First-principles data

CuInTe2 (copper indium telluride) [I-42d, No. 122] by PBE -> compression modulus 43 GPa [lab value: bulk modulus 45.4 GPa (chalcopyrite)]
AlB2-type vanadium diboride by revPBE -> compression modulus 275 GPa [lab value: bulk modulus 262 GPa (high-pressure X-ray diffraction)]
LiLuF4 [I41/a] by LDA -> compression modulus 103 GPa [lab value: bulk modulus 85 GPa (tetragonal I4_1/a, Birch-Murnaghan fit to experimental P-V data)]
Fe2TiO4 (iron orthotitanate) [Imma, No. 74] by vdW-DF-cx -> compression modulus 173 GPa [lab value: Fe2TiO4 (spinel, Fd-3m): bulk modulus 121 GPa]
wurtzite BeO [P63mc] by SCAN -> compression modulus 228 GPa [lab value: bulk modulus 222.83 GPa (wurtzite, 298 K, isothermal, Hill average of single-crystal elastic constants, ultrasonic pulse)]
B3 aluminium phosphide by r2SCAN+rVV10 -> compression modulus 92 GPa [lab value: bulk modulus 95 GPa]
cubic tricobalt tetraoxide by RPBE -> compression modulus 187 GPa [lab value: bulk modulus 190 GPa]
diaspore (aluminum oxide hydroxide) by revPBE+D3 -> compression modulus 153 GPa [lab value: bulk modulus 145.3 GPa (ultrasonics by Haussühl)]
scheelite-type PbWO4 [I41/a] by PET-OMat, Reuss's bound at 300 K, on a structure that the potential relaxed and DFT didn't -> compression modulus 61 GPa [lab value: bulk modulus 66 GPa (powder, equation of state fitted to measured pressure-volume data)]
zinc-blende InSb [F-43m] by LAK -> compression modulus 37 GPa [lab value: bulk modulus 46 GPa (zincblende)]
α-PbAlO4B by vdW-DF2, Reuss's bound, as under hydrostatic pressure -> compression modulus 64 GPa
fcc metallic lead by rev-vdW-DF2 -> compression modulus 43 GPa [lab value: bulk modulus 43 GPa (fcc)]
rocksalt barium monoxide by HSE06+D3 -> compression modulus 83 GPa [lab value: bulk modulus 75.4 GPa (rock salt, 298 K, adiabatic, Hill average of single-crystal constants, ultrasonic pulse)]
Re2C [P63/mmc] by PBEsol -> compression modulus 430 GPa [lab value: bulk modulus 375 GPa (single crystal, single-crystal XRD under compression)]
B20 CoSi [P213] by revPBE+D3 -> compression modulus 254 GPa [lab value: bulk modulus 207 GPa]
Ti2AlN [P63/mmc] by vdW-DF3-opt2 -> compression modulus 161 GPa [lab value: bulk modulus 169 GPa (MAX phase)]
spinel Mn ferrite [Fd-3m, No. 227] by r2SCAN -> compression modulus 172 GPa [lab value: bulk modulus 185 GPa (spinel)]
hydroxyl topaz (Al2SiO6H2) [Pnma, No. 62] by optB86b-vdW -> compression modulus 155 GPa
niningerite (magnesium sulphide) by PBEsol -> compression modulus 78 GPa [lab value: bulk modulus 78.9 GPa]
rutile zinc difluoride [P42/mnm, No. 136] by revTPSS -> compression modulus 108 GPa [lab value: bulk modulus 105.2 GPa (adiabatic)]
Na2MgC2O6 [R-3, No. 148] by PBE+D3, Reuss's bound, as under hydrostatic pressure -> compression modulus 68 GPa [lab value: bulk modulus 68.6 GPa (single crystal, synchrotron single-crystal XRD in a diamond-anvil cell)]
CuAs2O4 [P42/mbc] by r2SCAN -> compression modulus 35 GPa
chalcopyrite silver gallium diselenide by r2SCAN+D4 -> compression modulus 60 GPa [lab value: bulk modulus 59.8 GPa (chalcopyrite)]
Ru4PrP12 [Im-3, No. 204] by PBE0 -> compression modulus 187 GPa [lab value: bulk modulus 207 GPa (filled skutterudite)]